Formula, Symmetry, Case, Functional, Remark, Result, experimental value
Hf5Ru4Ni, P4/mmm, -, PBEsol, -, formation energy -0.68 eV atom⁻¹, -
Ta, Im-3m, "Co substitutional (Co_Ta), 1 in every 32 substituted", PBEsol, doubtful, D(E) averaged from about 0.4 eV below to about 0.4 eV above E_F 1.189 states/eV per atom, -
NaBH3, P-1, "K substituting for Na, 1 in 12", HSE06, -, calculated maximum bandgap in the neighbourhood of the Fermi energy 5.795 eV; calculated HOMO-LUMO gap 5.795 eV, -
Mg2TiO4, Pbam, -, r2SCAN, -, lattice parameter a 5.089 angstrom; b-axis length 9.532 angstrom; c-axis length 2.941 angstrom, -
Mg2TaPd9, P4/mmm, "neutral Pd vacancy (site 1 of 4), 24-atom cell", MS-PBEl, -, D(E) averaged from about 0.4 eV below to about 0.4 eV above E_F 0.709 states/eV per atom, -
HfAu4Hg, C2/m, -, r2SCAN, doubtful: it relaxed to a cell whose proportions differ from the given one's by over 8%, bulk elastic modulus 117 GPa, -
K2AgCoH6, P-3m1, "neutral K vacancy (V_K), 30 atoms per supercell", r2SCAN, -, mean outward displacement of first-shell atoms from the defect site 0.140 angstrom; greatest distance moved by any host atom 0.260 angstrom, -
CeRh2Si2, I4/mmm, -, PBEsol, -, lattice parameter a 4.039 angstrom; c-axis length 10.03 angstrom, "a = 4.09, c = 10.18 Å (ThCr2Si2-type tetragonal, literature value)"
MnGeTe3, R-3, "2D form, 2 layers thick", HSE12, -, calculated energy band gap 0.00 eV, -
Sr3Zr2RuO9, P4/mmm, -, HSE12s, -, D(E) averaged from about 0.4 eV below to about 0.4 eV above E_F 0.002 states/eV per atom; max. atomic spin moment m_s 1.292 μB, -
Ti3MnCo4, Im-3m, -, r2SCAN, -, crystallographic density D_x 7.002 g/cm^3; mean nearest-neighbor separation 2.557 angstrom; lattice parameter a 5.906 angstrom; mean separation ⟨d⟩ between titanium and its 8 closest neighbors 2.557 angstrom; mean separation ⟨d⟩ between manganese and its 8 closest neighbors 2.557 angstrom, -
delafossite CuInO2, R-3m, "P substituting for O, 1 in 14", PBEsol, -, substitution energy 4.49 eV, -
inverse perovskite Sr3GeO, Pnma, "S replacing O (S_O), 1 in every 8 substituted", PBEsol, -, substitution energy 2.36 eV, -
MnNiSe3 (0001), R-3, 10.5 Å slab, rMS-RPBEl, doubtful, max. atomic spin moment m_s 2.999 μB, -
NaLa2FeO6, R-3, "neutral Fe on the La site (Fe_La), 30 atoms per supercell", HSE06, -, calculated maximum bandgap in the neighbourhood of the Fermi energy 2.654 eV; calculated HOMO-LUMO gap 2.654 eV; total spin moment m_s of the cell 14 μB; max. atomic spin moment m_s 4.129 μB, -
Y2CBr2, R-3m, "As replacing C (As_C), 1 in every 7 substituted", r2SCAN, -, calculated maximum bandgap in the neighbourhood of the Fermi energy 1.181 eV; calculated HOMO-LUMO gap 0.000 eV, -
Sn8GeSi7, P-4, "neutral Si interstitial, 32-atom cell", r2SCAN, -, greatest distance moved by any host atom 1.752 angstrom, -
RbBr, R3m, -, MS0, -, calculated energy band gap 4.95 eV, "RbBr (NaCl structure, Fm-3m): band gap = 7.2 eV"
CdO (0001), P63/mmc, 7.1 Å slab, TASK, -, E_vac − E_CBM 3.35 eV, -
rhombohedral BiAlO3, R3c, "Rh replacing Bi (Rh_Bi), 1 in every 8 substituted", PBEsol, -, substitution energy 3.08 eV, -
FeRhPd (1 1 0), P4/nmm, 7.6 Å slab, r2SCAN, -, WF 4.73 eV, -
Ga4GeSb2Te (1 0 0), I-42m, 15.1 Å slab, r2SCAN, -, E_vac − E_CBM 3.93 eV, -
HfPt2Au, P4/mmm, -, HSE12, -, D(E) averaged from about 0.2 eV below to about 0.2 eV above E_F 0.201 states/eV per atom; mean carrier speed at the Fermi energy 9.452 10⁵ m/s, -
Cu14ZnGe, Amm2, "neutral Cu vacancy (site 3 of 7), 48-atom cell", r2SCAN, -, mean outward displacement of first-shell atoms from the defect site -0.017 angstrom; greatest distance moved by any host atom 0.041 angstrom, -